First-principles data

| Crystal | Space group | System | Theory | Remark | Result | lab value |
|---|---|---|---|---|---|---|
| Ta3AgAu | I4mm | - | r2SCAN meta-GGA | - | incompressibility 192 GPa | - |
| BaAgPdZn2 | F222 | - | DFT (PBEsol) | - | density of states within about 0.4 eV of the Fermi energy 0.453 states/eV per atom; Hill-averaged shear modulus G_H 13.30 GPa; VRH Young's modulus 37.19 GPa; Poisson's ratio (Voigt–Reuss–Hill average) 0.399; v_L (polycrystal) 3.232 km s⁻¹; transverse elastic wave velocity in the polycrystal 1.327 km s⁻¹ | - |
| L12 VPd3 | - | Pb incorporated on the vanadium sublattice (Pb_V), 12.5% Pb-doped | HSE06 hybrid DFT | not the ground state | density of states within about 0.4 eV of the Fermi energy 0.422 states/eV per atom; DOS spin polarization near E_F 24.30 %; net μ_spin per cell 12.43 μ_B; maximum spin magnetic moment on a single atom 2.042 μ_B | - |
| Pb4CdTe3S2 | Imm2 | - | r2SCAN meta-GGA | doubtful: the cell and its end members may not have kept one structure | ΔE_mix vs. Immm Pb4CdTe5 and Immm Pb4CdS5 51.59 meV/atom | - |
| Cu2CdGeS4 | I-42m | (100) surface, 5.5 Å film | DFT (PBEsol) | - | calculated bandgap energy 0.88 eV | bulk Cu2CdGeS4 (orthorhombic, Pmn21): band gap 2.05 eV |
| MnP-type WP | Pnma | (110) surface, 4.2 Å film | PET-OMat-S (machine-learned potential) | - | surface energy per unit area 1.93 J/m2 | - |
| PbSnO3 (110) | C2/m | slab thickness = 12.7 Å | DFT (PBEsol) | - | electron affinity 3.47 eV | - |
| SrCd2Ge2 | I4/mmm | - | DFT-LDA | - | density of states within about 0.4 eV of the Fermi energy 0.354 states/eV per atom | - |
| CuGe | P63/mmc | - | DFT (PBEsol) | - | atomic volume 15.1 Å³ per atom | - |
| LaMnNP | P4/nmm | Y incorporated on the La sublattice (YLa), on 1 of 8 sublattice sites | PBEsol+DMFT | - | largest paramagnetic-state d-shell local moment at long times 1.168 μ_B; largest instantaneous d-shell moment m_inst 2.165 μ_B | - |
| SrI2 | R-3m | two-dimensional crystal, layer count 2 | r2SCAN+D4 | - | CBM effective mass 0.59 m0 | - |
| Hf2TiGa2 (100) | P4/mbm | slab thickness = 10.4 Å | DFT (PBEsol) | - | total magnetic moment per atom 0.29 Bohr magnetons per atom | - |
| delafossite AgInO2 | - | - | r2SCAN meta-GGA | - | calculated maximum bandgap in the neighbourhood of the Fermi energy 0.703 eV; calculated occupied-unoccupied gap 0.703 eV | optical gap 1.9 eV (optical onset) |
| MgCu3S2Te2 | C2 | - | HSE06 hybrid DFT | doubtful: it includes the strain energy of another functional's geometry | ΔE_mix vs. I-42d Cu2STe and I-42d Mg2STe -6.024 meV/atom | - |
| Pb2SnS3 | Pmmn | (001) surface, 11.8 Å film | DFT (PBEsol) | - | mean nearest-neighbour (NN) spacing 2.686 Å; film thickness (nucleus to nucleus) 8.749 Å; minimum interatomic distance 2.598 Å | - |
| Mg4ScZn5 (110) | P4/mmm | slab thickness = 4.6 Å | AM05 | doubtful: it includes the strain energy of another functional's geometry | surface energy per unit area 1.08 J/m2 | - |